Simulation summary

[PET-MAD-S 1.6 (machine-learned potential)] WSi3C4 (P3m1) (remark: without LO-TO splitting): ω_max(Γ) = 861 1/cm
[PBEsol] tetragonal BaTiO3, P = 2 GPa (remark: without LO-TO splitting): ω_max(Γ) = 515 1/cm [expt.: BaTiO3 (P4mm) at ambient pressure: highest zone-centre phonon = 515 cm⁻¹ (single crystal, Raman)]
[PBE] Zn2SSe (P-4m2) (remark: without LO-TO splitting): ω_max(Γ) = 273 1/cm
[PBE] zinc-blende BP (F-43m), +1.5% biaxial strain in the (001) plane (remark: without LO-TO splitting): ω_max(Γ) = 783 1/cm [expt.: unstrained BP (zinc blende, F-43m): highest zone-centre phonon = 794 cm⁻¹ (300 K, Raman scattering)]
[SevenNet-l3i5+D3(BJ) (machine-learned potential)] wurtzite AlAs (P63mc), -1% biaxial strain in the (10-10) plane (remark: without LO-TO splitting): ω_max(Γ) = 369 1/cm [expt.: unstrained AlAs (zinc blende, F-43m): highest zone-centre phonon = 363 cm⁻¹ (Raman)]
[r²SCAN] ThSe2 (Pnma) (remark: without LO-TO splitting): ω_max(Γ) = 201 1/cm
[r2SCAN+rVV10] Sb2Te3 (R-3m), at 3 GPa (remark: without LO-TO splitting): ω_max(Γ) = 179 1/cm [expt.: Sb2Te3 (rhombohedral, R-3m) at ambient pressure: highest zone-centre phonon = 165 cm⁻¹ (Raman spectroscopy)]
[PBE] wurtzite BAs (remark: without LO-TO splitting): ω_max(Γ) = 685 1/cm [expt.: BAs (zinc blende, F-43m): highest zone-centre phonon = 697.7 cm⁻¹ (single crystal, Raman spectroscopy)]
[vdW-DF-cx] LiSbTe2 (P-3m1) (remark: without LO-TO splitting): ω_max(Γ) = 280 1/cm
[SevenNet-0 (machine-learned potential)] Sc2BN3 (P-3m1) (remark: without LO-TO splitting): ω_max(Γ) = 920 1/cm
[PBEsol] LiAlO2 (Pna21), on the lattice of LiGaO2 (remark: without LO-TO splitting): ω_max(Γ) = 785 1/cm
[r²SCAN] ThO2 (thorium oxide) (Fm-3m), shear strain of +3.6% between the [001] and [110] directions (remark: without LO-TO splitting): ω_max(Γ) = 454 1/cm [expt.: unstrained ThO2 (Fm-3m): highest zone-centre phonon = 465.7 cm⁻¹ (Raman)]
[r²SCAN] Ta-Mo compound TaMo (Pm-3m) (remark: without LO-TO splitting): ω_max(Γ) = 226 1/cm
[PET-OMat-S (machine-learned potential)] C2Si (P3m1) (remark: without LO-TO splitting): ω_max(Γ) = 1094 1/cm
[CHGNet 0.3.0 (machine-learned potential)] rock-salt NaCl (Fm-3m), on the lattice of AgCl (remark: without LO-TO splitting): ω_max(Γ) = 130 1/cm [expt.: NaCl (Fm-3m): highest zone-centre phonon = 164 cm⁻¹ (film, far-infrared transmission)]
[PBE] LiAlW2O8 (lithium aluminum tungsten oxide) (P2) (remark: without LO-TO splitting): ω_max(Γ) = 897 1/cm
[Tersoff (force field)] ordered Si0.5Ge0.5 (P-6m2), +2% uniaxial deformation along [11-20] (remark: without LO-TO splitting): ω_max(Γ) = 499 1/cm [expt.: Si0.5Ge0.5 (diamond-type random alloy, Fd-3m): highest zone-centre phonon = 490 cm⁻¹ (film, 300 K, Raman scattering)]
[LDA] Cd3SSe2 (P-3m1) (remark: without LO-TO splitting): ω_max(Γ) = 227 1/cm
[PBE] GeO, sheet (remark: without LO-TO splitting): ω_max(Γ) = 553 1/cm
[PBEsol] HfSiC2 (P63mc) (remark: without LO-TO splitting): ω_max(Γ) = 815 1/cm
[EAM (force field)] Fe-Pt-Ni compound FePtNi6 (P4/mmm) (remark: without LO-TO splitting): ω_max(Γ) = 308 1/cm
[BLYP] CdZnO2 (P3m1) (remark: without LO-TO splitting): ω_max(Γ) = 490 1/cm
[PET-OMat-S (machine-learned potential)] Hf8Al2C3N3 (P3m1) (remark: without LO-TO splitting): ω_max(Γ) = 605 1/cm
[PBE] HfSSe, two-dimensional crystal (remark: without LO-TO splitting): ω_max(Γ) = 302 1/cm
[PET-OMAD-S (machine-learned potential)] W-Mo compound W4Mo3 (Fmm2) (remark: without LO-TO splitting): ω_max(Γ) = 243 1/cm
[PBE] Ba2InTaO6 (barium indium tantalum oxide) (P4/mmm) (remark: without LO-TO splitting): ω_max(Γ) = 727 1/cm
[RPBE] MgCd2ZnO4 (magnesium cadmium zinc oxide) (Pm) (remark: without LO-TO splitting): ω_max(Γ) = 503 1/cm
[r2SCAN+D4] wurtzite InAs (P63mc), (0001) plane strained biaxially by -4.5% (remark: without LO-TO splitting): ω_max(Γ) = 232 1/cm [expt.: InAs (P63mc): highest zone-centre phonon = 217.2 cm⁻¹ (nanostructure, 78 K, Raman scattering)]
[PET-OMat-S (machine-learned potential)] Pb4HgSe5 (I4/mmm) (remark: without LO-TO splitting): ω_max(Γ) = 151 1/cm
[LDA] 1T-HfSe2 (P-3m1), -1.5% biaxial strain in the (0001) plane (remark: without LO-TO splitting): ω_max(Γ) = 226 1/cm
[PBE] B2 W0.5Mo0.5 (remark: without LO-TO splitting): ω_max(Γ) = 180 1/cm
[PET-OMAD-S (machine-learned potential)] In3YAl2N6 (indium yttrium aluminum nitride) (Cm) (remark: without LO-TO splitting): ω_max(Γ) = 686 1/cm